Computed values

Nb₃CP₂ (space group P6₃/mmc) by r2SCAN+rVV10 -> volume per atom 14.3 Å³/atom
RbNaMg₂F₆ (space group P4mm) by PBE0 -> volume per atom 12.8 Å³/atom
ThBi (space group Pm-3m) by LDA -> volume per atom 28.8 Å³/atom
orthorhombic sodium perchlorate (space group Cmcm) by r2SCAN -> volume per atom 13.2 Å³/atom; vs experimental value: volume = 13.58 Å³/atom (diffraction)
LuScW₂N₆ (space group C2/c) by r2SCAN+rVV10 -> volume per atom 13.8 Å³/atom
NaMoN₂ (space group P6₃/mmc) by PBE -> volume per atom 11.2 Å³/atom
ThZnPN (space group P4/nmm) by r2SCAN -> volume per atom 18.0 Å³/atom
Li₅Ca₉(BO₃)₇F₂ (space group P1) by r2SCAN -> volume per atom 11.6 Å³/atom; vs experimental value: volume = 11.63 Å³/atom (296 K, diffraction)
Cu3Au-type Pt₃In by r2SCAN -> volume per atom 16.2 Å³/atom; vs experimental value: volume = 15.86 Å³/atom (diffraction)
LaYAl2O6 (space group R32) by r2SCAN -> volume per atom 10.6 Å³/atom
tetragonal yttrium niobate (space group I4₁/a) by r2SCAN -> volume per atom 12.4 Å³/atom; vs experimental value: YNbO4 (C2/c): volume = 12.36 Å³/atom (diffraction)
ScHf₃BN₃ (space group Pm3̄m) by r2SCAN -> volume per atom 12.1 Å³/atom
Sc₂ZrTe₃ (space group P6₃/mmc) by r2SCAN -> volume per atom 25.4 Å³/atom
MgGa₂As₂Se₂S₂ (space group P3̄m1) by optB86b-vdW -> volume per atom 23.4 Å³/atom
Ni₂CoMnO₆ (space group R3) by r2SCAN+U -> volume per atom 9.3 Å³/atom
RaSbO3 (space group Fm-3m) by r2SCAN+rVV10 -> volume per atom 15.6 Å³/atom
CsPd4P2 (space group Cmmm) by PBE -> volume per atom 22.2 Å³/atom
Ra2AcTaO6 (space group R-3) by HSE06 -> volume per atom 17.2 Å³/atom
Zn₂GeSiAs₄ (space group I4̄) by r2SCAN+rVV10 -> volume per atom 21.8 Å³/atom
V₂O₅ (vanadium pentoxide) (space group C2/m) by r2SCAN+rVV10 -> volume per atom 13.3 Å³/atom; vs experimental value: V2O5 (Pmmn): volume = 12.91 Å³/atom (diffraction)
SrRhHgH (space group P6̄m2) by PBEsol -> volume per atom 17.9 Å³/atom
RbCd₄As₃ (space group P4/mmm) by r2SCAN+rVV10 -> volume per atom 26.4 Å³/atom; vs experimental value: RbCd4As3 (R-3m): volume = 26.70 Å³/atom (200 K, diffraction)
LuTeCl (space group Pmmn) by vdW-DF3-opt2 -> volume per atom 30.9 Å³/atom
Th₇Ni₃ (space group P6₃mc) by r2SCAN -> volume per atom 25.9 Å³/atom; vs experimental value: volume = 26.23 Å³/atom (diffraction)
Bi12PoO20 (space group I23) by r2SCAN -> volume per atom 16.7 Å³/atom
Li₂Mg₂Ge₂Te₅ (space group P3̄m1) by r2SCAN+rVV10 -> volume per atom 25.1 Å³/atom
LiBF₄ (lithium tetrafluoroborate) (space group I4₁/a) by r2SCAN+rVV10 -> volume per atom 10.1 Å³/atom; vs experimental value: LiBF4 (P3121): volume = 12.67 Å³/atom (200 K, diffraction)
TaIrGe (space group I4mm) by PBE -> volume per atom 15.6 Å³/atom
La2O2(SO4) (space group C2/c) by r2SCAN+D4 -> volume per atom 13.6 Å³/atom
WNi4 (space group I4/m) by r2SCAN -> volume per atom 11.4 Å³/atom; vs experimental value: volume = 11.67 Å³/atom (diffraction)
ZrBe (space group Cmcm) by r2SCAN -> volume per atom 16.2 Å³/atom
BiTi₂PS₂ (space group R3̄m) by r2SCAN -> volume per atom 19.9 Å³/atom